| compound | space group | case | method | average volume per atom [Å³/atom] | observed |
|---|---|---|---|---|---|
| Ag2 Cl6 Zr1 | #148 | biaxially strained by +1% in the (0001) plane | r2SCAN+rVV10 | 24.4 | - |
| rhombohedral bismuth triselenide | - | - | HSE06+D3(BJ) | 27.3 | volume = 28.38 Å³/atom (diffraction) |
| Cs3Au3P2 | R-3m | +1.5% uniaxial strain along [11-20] | SCAN+rVV10 | 31.8 | - |
| Cd3 Mg1 S4 | #156 | under uniaxial strain of +1.5% in the [0001] direction | PBEsol+D3(BJ) | 23.9 | - |